SevenNet-l3i5 (machine-learned potential) run on ordered Cd0.5Hg0.5S [R3m], +1.5% biaxial strain in the (10-10) plane finished: volume per atom = 27.0 A^3/atom
DFT-r2SCAN run on Ti3VN4 [Cmmm], -0.75% biaxial strain in the (001) plane finished: a-axis lattice constant = 5.892 Å, unit cell dimension b = 8.353 Å, c lattice constant = 2.993 Å, crystal density = 5.650 g/cm³, average nearest-neighbour interatomic distance = 2.088 Å, shortest Ti–X distance (X in the first shell) = 2.087 Å
rev-vdW-DF2 run on 4H-SnS2, at 6 GPa finished: calculated band gap = 0.53 eV; vs observed: SnS2 (4-layer polytype, P63mc) at ambient pressure: band gap = 2.22 eV (optical absorption)
DFT-PBEsol run on NaTlZn2P2 [P-3m1] (remark: doubtful) finished: static relative permittivity = 23.7
DFT-PBEsol run on Be2BO3H [R-3c], +3% biaxial strain in the (0001) plane finished: electron band mass = 1.89 m_e
B1WC run on Ag2AlFeCl6I2 [P1], spins ferromagnetic finished: calculated band gap = 2.24 eV
SCAN run on Mn2FeInN [P4/mmm] (remark: doubtful: it relaxed to a cell whose proportions differ from the given one's by over 8%) finished: total magnetic moment per atom = 1.78 Bohr magnetons per atom
evGW0@r2SCAN run on NaLiSc2S4 [P3m1], at 16 GPa finished: calculated band gap = 2.71 eV
DFT-r2SCAN run on SrCoCuGe2 [I-4m2] finished: calculated band gap = 0.00 eV
DFT-HSE06 run on Au3Zn8 [C2/m] finished: formation energy = -0.17 eV per atom
DFT-r2SCAN run on PbLaN [P4/nmm] finished: crystal density = 7.591 g/cm³, average nearest-neighbour interatomic distance = 2.686 Å, a-axis lattice constant = 4.257 Å, c lattice constant = 8.692 Å, mean bond length between the Pb site and its 9 nearest neighbours = 3.677 Å
HSE06+D3(BJ) run on HfTiVSe6 [Cm], +3% uniaxial strain along [010] finished: total magnetic moment per atom = 0.16 Bohr magnetons per atom
MGGAC run on Ni2TeSe3 [R-3m] finished: N(E) within ~0.4 eV of EF = 0.440 states/eV per atom
rVV10 run on C14H10Br4FeS9 [P-1] finished: longest Fe–neighbour distance in the first coordination sphere = 2.373 Å
DFT-r2SCAN run on Sc2MnPt9 [I4/mmm], I4/mmm order with 67% unlike pairs (remark: not the ground state) finished: N(E) within ~0.4 eV of EF = 0.710 states/eV per atom, spin polarization near EF = 11.55 %, maximum local spin moment = 4.242 Bohr magnetons, ΔE relative to the P4/mmm configuration = 10.72 meV per atom
DFT-HSE06 run on MgCoGe [P4/nmm] finished: N(E) within ~0.2 eV of EF = 0.300 states/eV per atom, isotropic shear modulus μ (Hill approximation) = 47.49 GPa, Hill-averaged Young's modulus = 123.2 GPa, elastic constant C11 = 198.6 GPa, elastic constant C12 = 59.63 GPa, elastic constant C13 = 57.99 GPa
DFT-PBEsol run on V7Cu [Im-3m] finished: K0 = 196 GPa
DFT-PBEsol run on Ti3Cu7 [C2/m], on the lattice of Ti3Al7 finished: N(E) within ~0.2 eV of EF = 1.056 states/eV per atom, spin polarization near EF = 18.90 %, maximum local spin moment = 0.754 Bohr magnetons
DFT (LDA) run on Ni2InSn [Ama2], at 4 GPa finished: N(E) within ~0.2 eV of EF = 0.511 states/eV per atom
GLLB-SC run on Ba2HfSTe2Se [Immm], +1.6% biaxial strain in the (010) plane, other dimensions held finished: calculated band gap = 1.04 eV
DFT-r2SCAN run on Zn2TiTe4 [I-42m] finished: electron band mass = 0.44 m_e
DFT-r2SCAN run on CaMg5As4 [P-3m1], -1% biaxial strain in the (0001) plane finished: volume per atom = 21.9 A^3/atom
HSE06+D3 run on C4H12Si [Pnma], at 6 GPa finished: calculated Eg (direct) = 8.008 eV
BEEF-vdW run on A15 V3Al, +1% biaxial strain in the (001) plane finished: calculated band gap = 0.00 eV; vs observed: unstrained V3Al (A15, Pm-3n): band gap = 0 eV (a metal, no gap)